Within HSE06, orthorhombic CsPrZnSeS2 in Cmcm is found to have a frequency of the highest optical mode at Γ calculated with the HSE06 hybrid functional, neglecting LO–TO splitting of 301 cm⁻¹, an integrated molar absorption coefficient of the strongest IR line at the HSE06 level of 538 km/mol per formula unit, a volume-normalised total infrared band strength at the HSE06 level of 8.73 km/mol per Å³, a relative contribution of the most intense peak to the total infrared intensity at the HSE06 level of 33 % and a frequency ω of the mode with the highest IR intensity at the HSE06 level of 184 cm⁻¹.
Mg2Ni4SiO8 in I4/mmm was studied in HSE06, where its frequency of the highest optical mode at Γ calculated with the HSE06 hybrid functional, neglecting LO–TO splitting equals 671 cm⁻¹, its integrated molar absorption coefficient of the strongest IR line at the HSE06 level equals 3188 km/mol per formula unit, its volume-normalised total infrared band strength at the HSE06 level equals 64.16 km/mol per Å³, its relative contribution of the most intense peak to the total infrared intensity at the HSE06 level equals 35 % and its frequency ω of the mode with the highest IR intensity at the HSE06 level equals 404 cm⁻¹.
tetragonal CuZn4O5 in I-4 was studied in HSE06, where its frequency of the highest optical mode at Γ calculated with the HSE06 hybrid functional, neglecting LO–TO splitting equals 563 cm⁻¹, its integrated molar absorption coefficient of the strongest IR line at the HSE06 level equals 2428 km/mol per formula unit, its volume-normalised total infrared band strength at the HSE06 level equals 47.85 km/mol per Å³, its relative contribution of the most intense peak to the total infrared intensity at the HSE06 level equals 43 % and its frequency ω of the mode with the highest IR intensity at the HSE06 level equals 340 cm⁻¹.
Within HSE06, wurtzite gallium nitride in P6_3mc is found to have a frequency of the highest optical mode at Γ calculated with the HSE06 hybrid functional, neglecting LO–TO splitting of 709 cm⁻¹, a HSE06-calculated scattering efficiency S of the strongest Raman band above 50 cm⁻¹ of 59.5 10⁻⁹ per cm and steradian, a HSE06 differential Raman cross section per unit volume summed over all non-LO lines above 50 cm⁻¹ of 106.2 10⁻⁹ per cm and steradian, an area of the most intense Raman band as a percentage of the total spectral area (HSE06) of 56 % and a position of the strongest Raman peak (HSE06) of 568 cm⁻¹. In experiments on it, the highest zone-centre phonon is 692 cm⁻¹ (300 K, inelastic x-ray scattering).